DFT results

1. Pb7O4(BO3)Br3 (space group No. 15): hybrid DFT (HSE06) a-axis lattice constant 16.397 Å, b lattice parameter 8.897 Å, length of lattice vector c 21.978 Å, ∠(a, c) 98.11 °
2. wurtzite GaN (space group No. 186): HSE06+D3 (remark: the highest polar mode's) zone-center TO phonon frequency 577 cm⁻¹ [expt.: zone-centre TO phonon = 560 cm⁻¹ (E1)]
3. La5Ge3 (space group No. 193): PBE+D3 a-axis lattice constant 8.949 Å, length of lattice vector c 6.773 Å [expt.: a = 8.941, c = 6.878 Å]
4. rock-salt LiCl (space group No. 225): PBE0 (remark: of the electrons alone, at long wavelengths) n 1.68, Δn 0.000 [expt.: refractive index = 1.662 (at 589.3 nm, immersion method)]
5. fluorite CdF2 (space group No. 225), on the r2SCAN structure: AFQMC (remark: in a supercell of 6 atoms, carried to the infinite crystal by the RPA) atomic volume 12.9 A^3/atom [expt.: volume = 13.03 Å³/atom (diffraction)]
6. CsLu7Se11 (space group Cmce): AM05 atomic volume 28.1 A^3/atom [expt.: volume = 28.19 Å³/atom (293 K, diffraction)]
7. wolframite-type MnMoO4 (space group P2/c): PBE+U (remark: in its own antiferromagnetic order) net spin moment 0.00 μ_B/atom
8. Ba3Sr2Ti5O15 (space group No. 12): PBE0 ΔH_f -3.26 eV atom⁻¹